Computed values

Formula  Space group  Method  Remark  Formation energy [eV per atom]  measured
CdSn2ZnO4  Pmm2, orthorhombic  PBEsol  -  -1.1  -
ordered Hf0.5Ti0.5Br4  P2, monoclinic  SevenNet-l3i5+D3(BJ) (machine-learned potential)  -  -1.5  -
Ir2Ni6GeSi3  Pm, monoclinic  PBEsol  -  -0.5  -
SnGeSi4N8  Pm  SevenNet-l3i5+D3(BJ) (machine-learned potential)  -  -0.8  -
LiPd2Sn  Fm-3m  MACE-MPA-0 (machine-learned potential)  -  -0.7  -
Ta2Se5  Cmmm, orthorhombic  PBEsol  -  -0.4  -
V4Cr3AgO12  P1  PBE+U  -  -2.1  -
ordered W0.5Mo0.5  P2_1/m, monoclinic  PBE+rVV10L  doubtful: it includes the strain energy of another functional's geometry  0.0  -
ordered CsI0.5Br0.5  P4/mmm, tetragonal  r2SCAN+D4  -  -2.0  -
antiperovskite Fe3ZnC  -  WC  -  0.0  -
CoPtPdNi  Pmmm, orthorhombic  LAK  doubtful: it includes the strain energy of another functional's geometry  0.0  -
NaReO4 (sodium perrhenate)  I4_1/amd, tetragonal  r2SCAN+rVV10  -  -1.9  NaReO4 (I41/a): formation enthalpy = -249.4 kcal/mol (298 K)
ordered Hf0.5Ti0.5Si2  F222, orthorhombic  PBE  -  -0.5  -
Sc2MgSnO6  P-6m2  PBE  -  -2.5  -
antiperovskite lithium oxybromide  Pm-3m, cubic  LDA  -  -2.0  -
Cs2CdSe2O6  R-3m, rhombohedral  r2SCAN  -  -1.4  -
TiCoZn2  Fm-3m, cubic  PBEsol  -  -0.1  -
Zr2Ge2SO  P4mm, tetragonal  PBE  -  -1.2  -
ordered Sn0.1Si0.4Ge0.5  I-4m2, tetragonal  PET-OMat-S (machine-learned potential)  -  0.1  -
Ni3AgMg4  Cmmm, orthorhombic  PBE  -  -0.1  -
WSTe  P-6m2, hexagonal  PBE+D3(BJ)  -  -0.5  -
InGa2AlSb4  Cm, monoclinic  PBE  doubtful: it includes the strain energy of another functional's geometry  -0.1  -
HgIn2As2Br2  C2, monoclinic  PBE  -  -0.3  -
TaMn2  P6_3/mmc, hexagonal  PBE  doubtful: it includes the strain energy of another functional's geometry  -0.2  formation enthalpy = -43.51 kJ/mol (C14 Laves, MgZn2-type, high-temperature direct synthesis calorimetry)
Pb2BiTaO6  R-3  vdW-DF-cx  -  -2.0  -
Sc2InGaO6  P-6m2  PBEsol  -  -2.6  -
InGaAlP3  P3m1, trigonal  PBEsol  -  -0.4  -
MnRu3  Pmmm, orthorhombic  WC  doubtful: it includes the strain energy of another functional's geometry  0.1  -
CdAl2CGe  P3m1  PBEsol  doubtful: it includes the strain energy of another functional's geometry  0.3  -
Mg2Mn3AlTe8  R-3m, rhombohedral  r2SCAN  doubtful: it includes the strain energy of another functional's geometry  -0.6  -
Ge2N2O  Cmc2_1, orthorhombic  PBE  doubtful: it includes the strain energy of another functional's geometry  -0.5  -
ordered Hf0.5Zr0.5B  Pmc2_1, orthorhombic  PBEsol  -  -0.8  -